Relaxed structures from a DFT study of O on Te's site in GeTe (R3m)

They can include metastable forms and reference structures, such as a clean host or a free molecule. Learned potentials proposed many of the starting structures, and made any amorphous part.

A periodic cell (Ge25OTe24, charge -4), relaxed in r2SCAN+rVV10 with forces of up to 0.25 eV/Å left:
50
Lattice="0 0 -10.8076 10.4285 6.0209 -3.6025 0 -12.0418 -3.6025" pbc="T T T"
Te 8.345 -7.212 -16.589
Te 10.411 -3.621 -16.587
Ge 4.106 -4.838 -14.376
Ge 6.276 -1.348 -14.394
Ge 10.41 -1.175 -14.415
Ge 9.321 -5.756 -13.625
Te 8.407 -2.551 -12.954
Te 6.268 1.201 -12.966
Te 6.197 -6.065 -12.922
Te 2.05 -6.029 -12.915
Te 4.193 -2.424 -12.916
Ge 8.556 -7.031 -11.063
Ge 6.161 -3.603 -11.054
Ge 2.161 -10.696 -11.003
Ge 8.321 -0.09 -10.965
Ge 6.261 3.565 -10.982
Ge 4.212 -7.167 -10.941
Ge 2.034 -3.616 -10.897
Ge 4.15 -0.005 -10.915
Ge 10.419 -3.829 -10.822
Ge 10.351 3.706 -10.598
O 0.766 -11.283 -9.866
Te 2.132 -8.376 -9.359
Te 4.149 -4.807 -9.386
Te 2.079 -1.158 -9.372
Te 6.255 -1.231 -9.36
Te 8.336 2.34 -9.351
Te 4.236 2.416 -9.428
Te 0.004 -4.781 -9.295
Te 8.327 -4.81 -9.309
Ge 4.267 -9.56 -7.387
Ge 6.275 -6.081 -7.292
Ge 2.059 -5.993 -7.306
Ge 4.178 -2.426 -7.292
Ge 8.305 -2.411 -7.304
Ge 10.364 1.181 -7.261
Ge 6.16 1.142 -7.243
Te 0 -7.27 -5.782
Te 6.249 -3.613 -5.77
Te 4.127 -0.024 -5.755
Te 4.205 -7.227 -5.748
Te 2.099 -3.654 -5.728
Te 8.325 -0.015 -5.739
Te 6.207 3.57 -5.678
Te 10.395 3.615 -5.744
Ge 0.818 -0.555 -4.736
Ge 0.056 -11.991 -3.809
Ge 2.033 -8.601 -3.82
Ge 8.413 2.532 -3.801
Te 2.104 1.186 -2.039

A periodic cell (Ge25OTe24, charge -4), relaxed in r2SCAN+rVV10 with forces of up to 0.20 eV/Å left:
50
Lattice="0 0 -10.8076 10.4285 6.0209 -3.6025 0 -12.0418 -3.6025" pbc="T T T"
Ge 6.128 -8.499 -14.496
Ge 10.414 -1.166 -14.45
Ge 8.753 -5.111 -14.175
Te 2.122 -6.081 -12.961
Te 8.386 4.756 -12.996
Te 0.042 -9.711 -12.945
Te 6.234 -6.096 -12.929
Te 4.23 -2.462 -12.931
Te 8.5 -2.473 -12.887
Te 6.328 1.168 -12.926
O 9.34 -5.788 -12.197
Ge 4.179 -7.178 -11.047
Ge 4.043 -0.074 -11.021
Ge 8.255 -7.068 -10.926
Ge 2.014 -3.562 -10.95
Ge 6.189 -3.646 -10.924
Ge 1.796 -10.699 -10.771
Ge 8.343 -0.063 -10.817
Te 2.192 -8.359 -9.352
Te 4.172 -4.811 -9.392
Te 2.08 -1.252 -9.364
Te 0.038 -4.83 -9.334
Te 6.303 -1.257 -9.311
Te 4.192 2.345 -9.339
Te 8.409 2.41 -9.261
Te 8.311 -4.842 -9.2
Ge 0.174 -10.258 -8.103
Ge 6.473 1.334 -7.461
Ge 6.444 -6.03 -7.417
Ge 10.349 1.142 -7.41
Ge 8.301 -2.439 -7.33
Ge 2 -6.01 -7.213
Ge 4.226 -2.518 -7.188
Ge 0.43 -0.576 -6.034
Te 8.393 -0.045 -5.759
Te 10.411 3.601 -5.767
Te 0.043 -7.257 -5.711
Te 4.201 -7.309 -5.66
Te 2.188 -3.682 -5.69
Te 6.356 -3.667 -5.7
Te 6.224 3.547 -5.653
Te 4.231 -0.084 -5.63
Ge 2.088 -1.075 -3.902
Ge 2.126 -8.454 -3.778
Ge 4.074 -4.883 -3.77
Ge 8.356 2.466 -3.833
Ge 10.421 5.948 -3.75
Ge 6.173 -1.224 -3.749
Ge 4.241 2.346 -3.676
Te 2.131 1.143 -2.098

A periodic cell (Ge25OTe24), relaxed in r2SCAN+rVV10:
50
Lattice="0 0 -10.8076 10.4285 6.0209 -3.6025 0 -12.0418 -3.6025" pbc="T T T"
Te 10.412 -3.569 -16.571
Te 8.334 -7.224 -16.537
Ge 4.197 -4.894 -14.403
Ge 10.407 -1.295 -14.39
Ge 8.87 -4.938 -14.33
Te 4.14 -2.403 -12.958
Te 4.155 -9.641 -12.885
Te 2.104 -6.024 -12.933
Te 6.292 -6.05 -12.862
Te 8.359 -2.401 -12.926
Te 6.246 1.201 -12.893
Ge 4.195 -7.196 -10.892
Ge 10.394 -3.589 -10.862
Ge 4.141 0.02 -10.857
Ge 10.409 3.369 -10.917
Ge 6.234 -3.698 -10.788
Ge 2.081 -3.601 -10.79
Ge 8.285 -0.09 -10.836
Ge 6.207 3.584 -10.778
Ge 1.619 -10.934 -10.749
O 0.036 -11.475 -9.936
Te 2.079 -8.445 -9.326
Te 0.011 -4.759 -9.256
Te 4.17 -4.82 -9.283
Te 8.325 -4.834 -9.299
Te 2.088 -1.189 -9.337
Te 6.226 -1.227 -9.334
Te 8.369 2.368 -9.34
Ge 2.082 -6.115 -7.237
Ge 6.253 -6.024 -7.24
Ge 4.163 -2.443 -7.179
Ge 8.242 -2.396 -7.228
Ge 6.179 1.114 -7.189
Ge 10.401 1.207 -7.194
Ge 8.306 4.767 -7.21
Te 0 -7.296 -5.75
Te 4.193 -7.242 -5.695
Te 2.09 -3.675 -5.716
Te 6.259 -3.605 -5.705
Te 4.116 -0.007 -5.692
Te 8.331 -0.006 -5.701
Te 6.283 3.609 -5.732
Te 10.42 3.574 -5.652
Ge 6.194 -1.191 -3.681
Ge 2.141 -8.433 -3.637
Ge 2.077 -1.272 -3.592
Ge 4.139 2.348 -3.583
Ge 8.309 2.436 -3.626
Ge 10.409 5.968 -3.627
Te 2.083 1.186 -2.107

A periodic cell (Ge25OTe24), relaxed in HSE06 with forces of up to 0.20 eV/Å left:
50
Lattice="0 0 -10.8076 10.4285 6.0209 -3.6025 0 -12.0418 -3.6025" pbc="T T T"
Ge 6.319 -1.225 -14.424
Ge 8.358 2.346 -14.425
Ge 8.674 -5.207 -14.3
Te 4.183 -2.397 -12.951
Te 8.319 4.789 -12.967
Te 0.01 -9.635 -12.939
Te 2.119 -6.018 -12.943
Te 6.268 -6.036 -12.921
Te 8.406 -2.43 -12.898
Te 6.284 1.185 -12.912
Ge 8.334 -0.049 -10.876
Ge 0.015 -7.213 -10.767
Ge 4.227 -7.173 -10.836
Ge 2.079 -3.632 -10.828
Ge 6.31 -3.619 -10.79
Ge 10.417 -3.561 -10.764
Ge 0.047 0.012 -10.815
Ge 4.143 -0.035 -10.826
Ge 6.369 3.664 -10.818
Ge 10.259 4.095 -10.696
O 9.92 5.728 -9.905
Te 2.171 -8.403 -9.349
Te 0.03 -4.802 -9.313
Te 4.194 -4.802 -9.312
Te 8.356 -4.811 -9.286
Te 2.102 -1.211 -9.333
Te 6.287 -1.194 -9.338
Te 4.146 2.377 -9.264
Te 8.346 2.41 -9.321
Ge 2.36 1.354 -7.389
Ge 2.109 -5.978 -7.215
Ge 6.224 -5.994 -7.219
Ge 4.199 -2.423 -7.162
Ge 8.332 -2.421 -7.221
Ge 6.346 1.207 -7.232
Ge 8.325 4.794 -7.249
Te 4.247 0.044 -5.751
Te 0.023 -7.24 -5.743
Te 4.179 -7.209 -5.707
Te 2.108 -3.567 -5.692
Te 6.293 -3.611 -5.713
Te 8.382 -0.01 -5.709
Te 6.332 3.647 -5.744
Ge 4.133 -4.814 -3.673
Ge 2.056 -8.46 -3.62
Ge 0.032 -4.785 -3.584
Ge 2.134 -1.267 -3.558
Ge 4.165 2.392 -3.579
Te 0.022 -2.419 -2.083
Te 2.125 1.213 -2.073

A periodic cell (Ge25OTe24, charge -1, net moment 1 μB), relaxed in HSE06 with forces of up to 0.20 eV/Å left:
50
Lattice="0 0 -10.8076 10.4285 6.0209 -3.6025 0 -12.0418 -3.6025" pbc="T T T"
Te 8.308 -7.225 -16.612
Te 10.354 -3.61 -16.584
Ge 6.135 -8.431 -14.427
Ge 10.34 -1.238 -14.411
Ge 9.559 -6.379 -13.214
Te 4.102 -9.621 -12.967
Te 2.026 -5.986 -13.009
Te 4.146 -2.367 -12.995
Te 8.311 -2.382 -12.954
Te 6.223 1.25 -12.969
Te 10.398 1.224 -13.007
Te 6.175 -6.012 -12.919
Ge 4.255 -7.112 -11.03
Ge 8.255 -0.132 -11.017
Ge 10.256 3.503 -10.985
Ge 6.231 -3.652 -10.867
Ge 2.048 -3.57 -10.874
Ge 4.109 0.015 -10.895
Ge 8.298 -7.127 -10.849
Ge 1.917 -10.852 -10.664
O 0.686 -11.526 -9.444
Te 6.224 -8.376 -9.419
Te 4.139 -4.773 -9.376
Te 8.315 -4.776 -9.372
Te 2.031 -1.165 -9.384
Te 6.21 -1.195 -9.427
Te 10.403 -1.199 -9.423
Te 8.292 2.388 -9.439
Te 2.044 -8.344 -9.315
Ge 0.069 -9.511 -7.375
Ge 4.136 -9.597 -7.28
Ge 2.057 -6.033 -7.286
Ge 6.219 -5.977 -7.328
Ge 10.38 -6.008 -7.267
Ge 4.148 -2.4 -7.253
Ge 8.282 -2.405 -7.263
Ge 6.206 1.188 -7.287
Ge 10.366 1.272 -7.289
Te 2.083 -10.781 -5.78
Te 4.159 -7.177 -5.774
Te 2.024 -3.554 -5.786
Te 6.211 -3.572 -5.798
Te 8.312 0.014 -5.794
Te 10.413 3.668 -5.792
Te 4.194 0.057 -5.747
Ge 1.991 -8.457 -3.683
Ge 4.075 -4.845 -3.672
Ge 2.137 -1.199 -3.662
Ge 6.254 -1.179 -3.663
Ge 8.295 2.452 -3.69

A periodic cell (Ge25OTe24, charge -2, net moment 2 μB), relaxed in HSE06 with forces of up to 0.15 eV/Å left:
50
Lattice="0 0 -10.8076 10.4285 6.0209 -3.6025 0 -12.0418 -3.6025" pbc="T T T"
Te 8.305 -7.216 -16.628
Te 10.396 -3.578 -16.599
Ge 6.202 -8.37 -14.442
Ge 10.328 -1.204 -14.412
Ge 10.112 -5.803 -13.759
Te 4.126 -9.592 -12.984
Te 2.037 -5.992 -13.003
Te 4.149 -2.367 -12.973
Te 6.212 1.274 -12.968
Te 10.402 1.257 -12.973
Te 6.187 -5.989 -12.909
Te 8.297 -2.323 -12.925
O 10.045 -5.797 -11.886
Ge 4.252 -7.18 -10.966
Ge 8.577 -6.974 -11.025
Ge 10.31 -3.958 -11.014
Ge 8.301 -0.071 -10.95
Ge 2.049 -10.81 -10.93
Ge 2.041 -3.598 -10.892
Ge 4.127 0.022 -10.918
Ge 10.369 3.645 -10.856
Ge 6.193 -3.648 -10.837
Te 2.005 -8.455 -9.406
Te 4.117 -4.799 -9.359
Te 2.054 -1.153 -9.405
Te 6.209 -1.155 -9.396
Te 8.341 2.503 -9.393
Te 6.211 -8.38 -9.334
Te 8.233 -4.785 -9.263
Te 10.37 -1.178 -9.348
Ge 4.172 -9.557 -7.358
Ge 10.37 1.174 -7.359
Ge 6.194 -6.036 -7.287
Ge 10.408 -6.001 -7.313
Ge 4.172 -2.425 -7.277
Ge 8.286 -2.38 -7.257
Ge 1.979 -6.043 -7.242
Ge 6.187 1.245 -7.245
Te 2.061 -10.809 -5.759
Te 2.05 -3.571 -5.782
Te 6.199 -3.561 -5.785
Te 8.287 0.031 -5.791
Te 4.121 0.057 -5.805
Te 10.41 3.644 -5.757
Te 4.115 -7.185 -5.75
Ge 1.99 -8.445 -3.721
Ge 6.262 -1.186 -3.66
Ge 8.282 2.482 -3.679
Ge 4.128 -4.848 -3.634
Ge 2.071 -1.227 -3.595

A periodic cell (Ge25OTe24, charge -2), relaxed in HSE06 with forces of up to 0.21 eV/Å left:
50
Lattice="0 0 -10.8076 10.4285 6.0209 -3.6025 0 -12.0418 -3.6025" pbc="T T T"
Te 8.322 -7.219 -16.611
Te 10.39 -3.596 -16.592
Ge 6.157 -8.382 -14.423
Ge 10.333 -1.19 -14.413
Ge 10.24 -5.922 -13.704
Te 2.039 -5.996 -13.003
Te 6.244 -5.969 -12.959
Te 4.165 -2.375 -12.962
Te 8.313 -2.398 -12.99
Te 10.412 1.243 -12.969
Te 6.224 1.268 -12.978
Te 4.124 -9.598 -12.949
O 10.09 -5.821 -11.856
Ge 4.284 -7.159 -10.98
Ge 8.601 -6.982 -11.018
Ge 10.333 -3.97 -11.036
Ge 8.297 -0.098 -10.979
Ge 1.939 -10.641 -10.935
Ge 2.052 -3.579 -10.883
Ge 4.126 0.011 -10.91
Ge 10.184 3.624 -10.903
Ge 6.208 -3.641 -10.838
Te 2.041 -8.359 -9.391
Te 4.139 -4.785 -9.359
Te 2.072 -1.152 -9.421
Te 6.215 -1.18 -9.389
Te 10.377 -1.183 -9.357
Te 8.268 2.423 -9.416
Te 6.243 -8.373 -9.343
Te 8.264 -4.789 -9.291
Ge 4.186 -9.562 -7.357
Ge 10.383 1.162 -7.358
Ge 6.173 -6.014 -7.297
Ge 10.425 -6.014 -7.318
Ge 4.133 -2.4 -7.264
Ge 8.249 -2.362 -7.262
Ge 1.956 -5.996 -7.211
Ge 6.146 1.245 -7.215
Te 2.084 -10.801 -5.755
Te 4.122 -7.176 -5.762
Te 6.188 -3.55 -5.789
Te 1.988 -3.53 -5.77
Te 8.287 0.02 -5.783
Te 4.067 0.078 -5.797
Te 10.422 3.624 -5.748
Ge 1.998 -8.453 -3.715
Ge 6.277 -1.173 -3.672
Ge 8.297 2.468 -3.678
Ge 4.128 -4.862 -3.641
Ge 2.095 -1.23 -3.557

A periodic cell (Ge25OTe24, charge -3, net moment 1 μB), relaxed in HSE06 with forces of up to 0.11 eV/Å left:
50
Lattice="0 0 -10.8076 10.4285 6.0209 -3.6025 0 -12.0418 -3.6025" pbc="T T T"
Te 8.307 -7.205 -16.598
Te 10.362 -3.613 -16.618
Ge 6.124 -8.437 -14.472
Ge 10.278 -1.116 -14.465
Te 4.115 -9.655 -12.983
Te 2.057 -6.038 -13.006
Te 8.314 -2.374 -12.997
Te 10.407 1.237 -12.979
Te 6.288 -6.04 -12.896
Te 4.229 -2.464 -12.91
Te 6.212 1.224 -12.941
Ge 4.36 -7.062 -11.099
Ge 8.275 -0.08 -10.961
Ge 4.03 0.019 -10.966
Ge 8.313 -7.036 -10.91
Ge 1.978 -3.554 -10.927
Ge 6.149 -3.573 -10.933
Ge 1.852 -10.651 -10.812
Ge 10.333 3.662 -10.724
O 0.478 -11.038 -9.514
Te 4.147 -4.792 -9.426
Te 2.008 -1.191 -9.427
Te 6.213 -1.188 -9.401
Te 10.41 -1.227 -9.39
Te 8.294 2.372 -9.354
Te 6.157 -8.437 -9.3
Te 2.085 -8.293 -9.348
Te 8.28 -4.813 -9.302
Ge 10.401 5.356 -8.826
Ge 0.123 -9.799 -7.989
Ge 6.333 -5.957 -7.469
Ge 10.333 -5.987 -7.366
Ge 10.317 1.127 -7.405
Ge 4.137 -9.556 -7.326
Ge 4.147 -2.414 -7.266
Ge 8.24 -2.365 -7.308
Ge 2.005 -6.02 -7.199
Ge 6.095 1.216 -7.233
Te 2.013 -10.832 -5.811
Te 6.221 -3.58 -5.816
Te 8.292 -0.006 -5.796
Te 4.158 -7.234 -5.733
Te 2.102 -3.64 -5.712
Te 4.075 0.005 -5.729
Te 10.351 3.571 -5.737
Ge 1.978 -8.444 -3.766
Ge 6.175 -1.208 -3.678
Ge 4.096 -4.849 -3.633
Ge 1.887 -1.186 -3.608
Ge 8.261 2.496 -3.649

A periodic cell (Ge25OTe24, charge -4), relaxed in HSE06 with forces of up to 0.23 eV/Å left:
50
Lattice="0 0 -10.8076 10.4285 6.0209 -3.6025 0 -12.0418 -3.6025" pbc="T T T"
Ge 9.059 -4.703 -14.524
Te 0.001 -9.647 -12.983
Te 2.101 -6.037 -12.989
Te 4.17 -2.382 -12.956
Te 8.396 4.831 -13.003
Te 8.431 -2.382 -12.937
Te 6.3 1.2 -12.915
Te 6.198 -6.076 -12.844
Ge 4.381 -7.117 -11.03
Ge 4.155 -0.019 -10.995
Ge 6.197 -3.664 -10.899
Ge 2.08 -3.55 -10.91
Ge 8.28 -0.142 -10.879
Ge 6.119 3.498 -10.832
Ge 0.041 -7.146 -10.731
Ge 0.557 -11.63 -9.4
Te 4.18 -4.796 -9.365
Te 2.105 -1.214 -9.423
Te 6.221 -1.229 -9.354
Te 4.112 2.371 -9.358
Te 8.31 -4.866 -9.319
Te 0.032 -4.754 -9.31
Te 10.404 -1.23 -9.331
Te 2.097 -8.403 -9.159
Te 8.199 2.253 -9.247
O 9.668 5.03 -8.929
Ge 0.204 -9.697 -7.619
Ge 6.524 -5.985 -7.502
Ge 8.439 4.674 -7.501
Ge 6.416 1.228 -7.365
Ge 1.989 -6.163 -7.313
Ge 8.324 -2.522 -7.295
Ge 10.407 1.139 -7.306
Ge 4.198 -2.437 -7.127
Ge 0.036 -1.898 -6.85
Te 2.109 -10.813 -5.71
Te 4.181 -7.215 -5.681
Te 6.302 -3.647 -5.715
Te 8.382 -0.031 -5.744
Te 10.396 3.575 -5.706
Te 2.11 -3.528 -5.643
Te 4.246 0.007 -5.59
Te 6.188 3.559 -5.639
Ge 2.178 -0.885 -4.051
Ge 2.295 -8.34 -3.909
Ge 6.154 -1.164 -3.754
Ge 8.481 2.519 -3.834
Ge 4.27 2.434 -3.666
Ge 4.113 -4.787 -3.622
Ge 0.031 -0.046 -0.15

A periodic cell (Ge25OTe24, charge +2), relaxed in HSE06:
50
Lattice="0 0 -10.8076 10.4285 6.0209 -3.6025 0 -12.0418 -3.6025" pbc="T T T"
Te 8.36 -7.212 -16.569
Ge 8.051 -4.672 -14.576
Ge 6.288 -8.364 -14.407
Ge 10.377 -1.269 -14.407
Te 0.029 -9.621 -12.954
Te 10.424 1.164 -12.975
Te 4.222 -9.586 -12.932
Te 2.053 -5.992 -12.885
Te 6.216 -5.937 -12.949
Te 4.112 -2.351 -12.947
Te 8.278 -2.382 -12.93
Te 6.219 1.219 -12.852
Ge 4.431 0.188 -10.958
Ge 2.051 -3.847 -10.879
Ge 4.079 -7.213 -10.774
Ge 8.263 -7.232 -10.768
Ge 6.238 -3.613 -10.782
Ge 10.36 -3.552 -10.751
Ge 8.316 0.04 -10.77
Te 2.069 -8.453 -9.31
Te 6.26 -8.403 -9.312
Te 4.172 -4.814 -9.291
Te 8.283 -4.776 -9.261
Te 6.289 -1.164 -9.326
Te 2.05 -1.124 -9.257
Te 8.336 2.454 -9.25
O 1.046 -0.695 -7.512
Ge 0.078 -2.445 -7.355
Ge 2.172 1.126 -7.417
Ge 2.091 -6.084 -7.254
Ge 10.352 -5.957 -7.277
Ge 4.087 -9.625 -7.167
Ge 6.245 -6.064 -7.231
Ge 4.088 -2.394 -7.208
Ge 8.347 -2.392 -7.195
Ge 6.294 1.2 -7.235
Ge 10.335 1.247 -7.154
Te 2.06 -10.807 -5.662
Te 0.004 -7.235 -5.717
Te 4.175 -7.211 -5.692
Te 2.094 -3.641 -5.745
Te 6.277 -3.615 -5.668
Te 4.173 0.021 -5.74
Te 8.33 0.005 -5.674
Te 10.381 3.619 -5.642
Ge 2.079 -8.492 -3.665
Ge 8.425 2.494 -3.708
Ge 4.069 -4.809 -3.607
Ge 2.106 -1.217 -3.591
Ge 6.197 -1.163 -3.617

A periodic cell (Ge25OTe24, charge +1, net moment 1 μB), relaxed in HSE06 with forces of up to 0.21 eV/Å left:
50
Lattice="0 0 -10.8076 10.4285 6.0209 -3.6025 0 -12.0418 -3.6025" pbc="T T T"
Ge 8.243 -4.991 -14.651
O 9.062 -4.057 -13.415
Te 0.031 -9.656 -12.984
Te 6.211 -6.08 -12.991
Te 4.157 -2.434 -12.988
Te 8.323 4.626 -13.045
Te 2.104 -6.061 -12.927
Te 6.267 1.137 -12.937
Te 8.43 -2.164 -12.657
Ge 6.391 3.652 -10.95
Ge 4.191 -7.245 -10.879
Ge 4.165 -0.06 -10.899
Ge 2.111 -3.661 -10.835
Ge 6.321 -3.673 -10.822
Ge 10.376 -3.578 -10.783
Ge 0.06 -0.038 -10.848
Ge 0.015 -7.258 -10.729
Ge 8.342 -0.032 -10.742
Te 2.165 -8.451 -9.389
Te 2.131 -1.233 -9.37
Te 6.271 -1.243 -9.354
Te 8.42 2.454 -9.402
Te 4.201 -4.863 -9.325
Te 8.347 -4.839 -9.295
Te 0.028 -4.748 -9.268
Te 4.16 2.34 -9.303
Ge 2.341 1.321 -7.472
Ge 2.141 -6.067 -7.286
Ge 6.23 -6.097 -7.266
Ge 0.018 -2.552 -7.341
Ge 8.346 -2.462 -7.269
Ge 4.192 -2.471 -7.241
Ge 6.312 1.105 -7.248
Ge 8.347 4.769 -7.236
Te 2.115 -3.666 -5.791
Te 8.374 -0.081 -5.75
Te 4.247 -0.003 -5.791
Te 6.332 3.591 -5.804
Te 0.058 -7.277 -5.723
Te 4.182 -7.263 -5.736
Te 6.291 -3.665 -5.749
Ge 2.061 -8.491 -3.659
Ge 4.115 -4.919 -3.66
Ge 8.319 2.314 -3.696
Ge 0.012 -4.86 -3.58
Ge 2.102 -1.304 -3.572
Ge 6.27 -1.25 -3.639
Ge 4.168 2.325 -3.6
Te 0.01 -2.469 -2.1
Te 2.119 1.164 -2.088

A periodic cell (Ge25OTe24, charge -2), relaxed in HSE06 with forces of up to 0.17 eV/Å left:
50
Lattice="0 0 -10.8076 10.4285 6.0209 -3.6025 0 -12.0418 -3.6025" pbc="T T T"
Te 8.426 -7.141 -16.538
Ge 6.174 -8.441 -14.455
Ge 10.396 -1.181 -14.373
Ge 9.345 -5.203 -14.09
Te 0.082 -9.558 -13.096
Te 4.152 -9.636 -12.964
Te 2.105 -5.998 -12.994
Te 8.379 -2.454 -12.95
Te 4.206 -2.392 -12.975
Te 6.302 1.239 -12.989
Te 6.204 -6.048 -12.867
Ge 1.575 -10.734 -11.012
Ge 4.346 -7.134 -10.99
Ge 8.342 -0.117 -10.983
Ge 2.075 -3.563 -10.902
Ge 4.125 0.049 -10.91
Ge 6.316 -3.67 -10.834
Ge 10.208 3.931 -10.418
Te 2.052 -8.457 -9.354
Te 0.049 -4.766 -9.354
Te 4.19 -4.81 -9.355
Te 8.4 -4.822 -9.411
Te 6.288 -1.194 -9.399
Te 2.112 -1.142 -9.394
Te 8.27 2.307 -9.327
O 9.709 5.37 -9.203
Ge 8.463 4.871 -7.644
Ge 4.273 -9.559 -7.38
Ge 8.244 -2.355 -7.355
Ge 0.134 -9.46 -7.346
Ge 2.105 -5.987 -7.31
Ge 6.361 -5.985 -7.337
Ge 10.411 1.246 -7.259
Ge 4.182 -2.397 -7.205
Ge 6.181 1.192 -7.169
Te 0.048 -7.201 -5.779
Te 4.25 -7.181 -5.799
Te 6.294 -3.572 -5.798
Te 2.155 -10.795 -5.744
Te 2.115 -3.607 -5.685
Te 4.102 0.014 -5.722
Te 8.339 0.007 -5.739
Te 6.27 3.616 -5.732
Ge 2.158 -8.416 -3.76
Ge 6.23 -1.154 -3.763
Ge 4.112 -4.811 -3.668
Ge 8.387 2.517 -3.66
Ge 2.176 -1.23 -3.577
Te 0.013 -2.399 -2.15
Ge 0.073 0.029 -0.135

A periodic cell (Ge25OTe24), relaxed in DD-RSH-CAM with forces of up to 0.22 eV/Å left:
50
Lattice="0 0 -10.8076 10.4285 6.0209 -3.6025 0 -12.0418 -3.6025" pbc="T T T"
Ge 6.318 -1.217 -14.442
Ge 8.69 -5.218 -14.306
Te 8.317 4.789 -12.956
Te 0.014 -9.634 -12.92
Te 2.117 -6.019 -12.93
Te 6.276 -6.033 -12.907
Te 4.188 -2.399 -12.931
Te 8.408 -2.439 -12.887
Te 6.28 1.192 -12.895
Ge 8.33 -0.049 -10.898
Ge 0.015 -7.213 -10.781
Ge 4.22 -7.172 -10.846
Ge 2.075 -3.634 -10.84
Ge 6.317 -3.624 -10.802
Ge 10.411 -3.559 -10.772
Ge 4.14 -0.026 -10.839
Ge 6.362 3.661 -10.841
Ge 10.261 4.108 -10.702
O 9.918 5.722 -9.914
Te 2.163 -8.409 -9.327
Te 0.033 -4.805 -9.3
Te 4.196 -4.791 -9.299
Te 8.36 -4.813 -9.266
Te 2.104 -1.211 -9.316
Te 6.285 -1.196 -9.328
Te 8.351 2.416 -9.306
Te 4.159 2.388 -9.248
Ge 2.345 1.342 -7.396
Ge 8.326 4.796 -7.26
Ge 2.114 -5.981 -7.237
Ge 6.217 -5.989 -7.237
Ge 4.199 -2.421 -7.179
Ge 8.329 -2.426 -7.237
Ge 6.34 1.2 -7.244
Te 0.025 -7.234 -5.725
Te 4.181 -7.217 -5.694
Te 2.102 -3.56 -5.681
Te 6.292 -3.607 -5.697
Te 4.24 0.038 -5.728
Te 8.391 -0.011 -5.696
Te 6.334 3.646 -5.731
Ge 4.131 -4.82 -3.695
Ge 2.058 -8.463 -3.635
Ge 0.033 -4.778 -3.598
Ge 2.135 -1.266 -3.568
Ge 8.361 2.338 -3.634
Ge 4.163 2.389 -3.602
Te 0.022 -2.415 -2.065
Te 2.125 1.215 -2.062
Ge 0.045 0.012 -0.02

A periodic cell (Ge25OTe24, charge -1, net moment 1 μB), relaxed in DD-RSH-CAM with forces of up to 0.25 eV/Å left:
50
Lattice="0 0 -10.8076 10.4285 6.0209 -3.6025 0 -12.0418 -3.6025" pbc="T T T"
Te 8.304 -7.232 -16.601
Te 10.352 -3.613 -16.563
Ge 6.135 -8.437 -14.45
Ge 10.342 -1.243 -14.437
Ge 9.575 -6.37 -13.215
Te 2.031 -5.984 -12.991
Te 4.147 -2.366 -12.983
Te 10.398 1.216 -12.995
Te 4.104 -9.616 -12.95
Te 6.2 -5.998 -12.915
Te 8.313 -2.39 -12.946
Te 6.22 1.245 -12.948
Ge 4.254 -7.118 -11.045
Ge 8.253 -0.123 -11.021
Ge 10.265 3.516 -11.019
Ge 8.302 -7.121 -10.873
Ge 6.231 -3.653 -10.878
Ge 2.049 -3.568 -10.887
Ge 4.107 0.019 -10.911
Ge 1.904 -10.858 -10.67
O 0.69 -11.521 -9.442
Te 6.216 -8.381 -9.392
Te 4.138 -4.774 -9.357
Te 2.029 -1.164 -9.358
Te 6.208 -1.194 -9.408
Te 10.399 -1.203 -9.405
Te 8.301 2.4 -9.425
Te 2.052 -8.344 -9.306
Te 8.319 -4.775 -9.348
Ge 0.064 -9.523 -7.389
Ge 4.138 -9.596 -7.3
Ge 2.055 -6.036 -7.297
Ge 6.221 -5.979 -7.347
Ge 10.381 -6.01 -7.276
Ge 4.148 -2.401 -7.269
Ge 8.281 -2.406 -7.271
Ge 6.202 1.191 -7.306
Ge 10.366 1.271 -7.306
Te 2.076 -10.784 -5.758
Te 4.161 -7.181 -5.753
Te 2.022 -3.551 -5.768
Te 6.206 -3.571 -5.783
Te 8.312 0.015 -5.778
Te 10.408 3.668 -5.775
Te 4.189 0.059 -5.735
Ge 1.988 -8.458 -3.697
Ge 4.073 -4.84 -3.695
Ge 2.133 -1.197 -3.672
Ge 6.248 -1.185 -3.69
Ge 8.289 2.454 -3.71

A periodic cell (Ge25OTe24, charge -2, net moment 2 μB), relaxed in DD-RSH-CAM with forces of up to 0.13 eV/Å left:
50
Lattice="0 0 -10.8076 10.4285 6.0209 -3.6025 0 -12.0418 -3.6025" pbc="T T T"
Te 8.305 -7.21 -16.607
Te 10.389 -3.578 -16.575
Ge 6.203 -8.375 -14.461
Ge 10.329 -1.206 -14.429
Ge 10.093 -5.801 -13.75
Te 4.132 -9.59 -12.967
Te 2.037 -5.989 -12.99
Te 4.148 -2.366 -12.961
Te 6.209 1.277 -12.95
Te 10.405 1.253 -12.958
Te 6.219 -5.977 -12.9
Te 8.302 -2.347 -12.915
O 10.02 -5.781 -11.88
Ge 4.248 -7.175 -10.986
Ge 8.589 -6.956 -11.038
Ge 10.303 -3.972 -11.029
Ge 8.296 -0.065 -10.968
Ge 2.034 -10.817 -10.942
Ge 2.041 -3.596 -10.906
Ge 4.126 0.024 -10.933
Ge 10.371 3.648 -10.868
Ge 6.189 -3.645 -10.848
Te 2.009 -8.456 -9.393
Te 2.055 -1.15 -9.39
Te 6.207 -1.153 -9.381
Te 8.345 2.503 -9.375
Te 6.222 -8.375 -9.325
Te 4.112 -4.797 -9.343
Te 10.37 -1.191 -9.341
Te 8.231 -4.78 -9.243
Ge 4.171 -9.557 -7.379
Ge 10.366 1.173 -7.379
Ge 1.983 -6.05 -7.26
Ge 6.193 -6.036 -7.306
Ge 10.405 -6 -7.327
Ge 4.172 -2.425 -7.294
Ge 8.284 -2.379 -7.275
Ge 6.19 1.243 -7.26
Te 2.052 -3.577 -5.766
Te 6.204 -3.565 -5.766
Te 8.294 0.029 -5.774
Te 4.121 0.059 -5.788
Te 2.067 -10.805 -5.745
Te 4.121 -7.19 -5.732
Te 10.41 3.641 -5.742
Ge 1.986 -8.448 -3.733
Ge 4.131 -4.852 -3.653
Ge 6.262 -1.189 -3.679
Ge 8.283 2.482 -3.693
Ge 2.067 -1.227 -3.607
